{"formula": "orthorhombic β-lithium aluminate", "xc": "AM05", "formation energy from the elements [eV per atom]": -2.7, "experimental value": "LiAlO2 (P41212): formation enthalpy = -1190 kJ/mol (298 K, Kubaschewski's thermochemical tables)"}